At the PBEsol level, a (001) film of TaNiB2 (about 8 Å thick) shows a work function of 4.9 eV.

At the PBE level, the (110) face of CsCl-type ScRu (18.2 Å thick) shows a work function of 4.1 eV.

According to PBEsol, the (111) face of γ′-TiCo3 (4.1 Å thick) has a work function of 4.7 eV.

According to LDA, a (10-10)-oriented slab of MnPdGe (thickness ≈ 10 Å) has a work function of 4.8 eV.

At the PBEsol level, the (100) surface of Hf2PbSi (space group Pmn21) (4.0 Å film) shows a work function of 4.3 eV.

At the PBEsol level, an ultrathin sheet of Mo4Se4Te3S (remark: doubtful) shows a work function of 5.0 eV.

At the PBE level, the (11-20) face of In3TeSeS (space group P3m1) (6.2 Å thick) shows a work function of 4.3 eV.

According to LDA, the (001) surface of HfTi2N3 (space group Immm) (18.5 Å film) has a work function of 3.6 eV.

At the PBEsol level, the (110) face of manganese monotelluride (space group Fm-3m) (9.9 Å thick) (remark: not the ground state) shows a work function of 4.0 eV. Experimentally, MnTe (P63mc) has a work function of 4.2 eV (film, UPS).

At the LDA level, the (001) surface of Ti2MoSi6 (space group C222) (13.0 Å film) shows a work function of 4.0 eV.

According to LDA, an ultrathin sheet of TiPtSTe3 (space group Pm) (1-layer slab) (remark: doubtful) has a work function of 4.7 eV.

According to WC, the (010) face of ordered W0.25Mo0.75 (space group Cmmm) (4.4 Å thick) has a work function of 4.2 eV.